[HSE06] rhombohedral Sn2Te3 (space group R-3m, rhombohedral), neutral B interstitial, 35-atom cell, Sn-rich (remark: doubtful: it includes the strain energy of another functional's geometry): formation enthalpy = 1.4 eV
[HSE06] ceria (ceric oxide) (space group Fm-3m, cubic): calculated minimum direct band gap = 3.776 eV [observed: smallest direct gap = 3.37 eV (fluorite, powder, diffuse reflectance)]
[HSE06] orthorhombic CaAu5Ge2 (space group Immm, orthorhombic) (remark: doubtful: it includes the strain energy of another functional's geometry): ΔHf = -0.3 eV/atom
[LDA+U] ferroelectric LiTaO3 (space group R3c), Ni substituting for Ta, 1 in 8: total magnetic moment per cell = 1 μ_B, largest single-site spin moment (m_max) = 0.262 μ_B
[PBEsol] trigonal V4In2CN (space group P-3m1, trigonal), O atom occupying a C lattice site, 1 in 4: substitution energy = -1.7 eV
[PBEsol] orthorhombic ZrPtGe (space group Pnma, orthorhombic), (010) slab, 7.9 Å film: work function = 4.4 eV
[PET-OMat-S (machine-learned potential)] rhombohedral ZrTi3C3N (space group R3m, rhombohedral), neutral vacant Ti site (site 3 of 3), 32-atom cell, from the pure elements: formation enthalpy = 6.5 eV
[r²SCAN+D3(BJ)] hexagonal Bi2Ge3O9 (space group P63/m, hexagonal), Si atom occupying a Bi lattice site, 1 in 4: lattice parameter along the a axis = 7.013 Å, mean distance between the dopant and its 3 nearest neighbours = 1.659 Å, volume change per atom = 0.348 %
[HSE06] orthorhombic Sc10TaGe5 (space group Amm2, orthorhombic), far pair (remark: doubtful: it includes the strain energy of another functional's geometry): defect–defect interaction energy (negative if attractive) = 0.297 eV
[r2SCAN] trigonal Cd3ZnSSe3 (space group P3m1, trigonal), As atom occupying a Se lattice site (site 2 of 3), 1 in 12 (remark: doubtful: the moment doesn't fit the electron count, so bands are partly filled on this k-mesh): total magnetic moment per cell = 0.778 μ_B, largest single-site spin moment (m_max) = 0.264 μ_B
[PBEsol] tetragonal Ti2TaSb (space group P4/mmm, tetragonal), (110) slab, 7.3 Å film: calculated band-gap energy = 0.0 eV
[r2SCAN] tetragonal Sc2HfZr4Ti (space group P4/mmm, tetragonal), neutral antisite Ti on the Sc sublattice (next to 4 Ti and 8 Zr), 32-atom cell, from the pure elements: formation enthalpy = 0.0 eV
[r2SCAN] triclinic InAl2B2As5 (space group P1, triclinic), neutral antisite B on the Al sublattice (site 1 of 2), 30-atom cell, from the pure elements: formation enthalpy = 1.8 eV
[r²SCAN+rVV10] rhombohedral KSbP2O8 (space group R-3, rhombohedral), N atom occupying an O lattice site (4-fold site), 1 in 32: calculated widest band gap in the vicinity of the Fermi level = 2.111 eV, calculated energy gap between occupied and unoccupied states = 0.000 eV
[r2SCAN] BaCoO2 (space group P3121), neutral H interstitial, 36-atom cell: total magnetic moment per cell = 26 μ_B, largest single-site spin moment (m_max) = 2.527 μ_B
[HSE03] tetragonal Mg2CdZn2Te5 (space group I-4m2, tetragonal): electron effective mass m* = 0.14 m0